crystal; symmetry; method; mean atomic volume [A^3/atom]; observed
Li; Im-3m; r2SCAN meta-GGA; 21; volume = 21.61 Å³/atom (293 K, diffraction)
YTc6Si2; I4/mmm; r²SCAN+rVV10; 16; -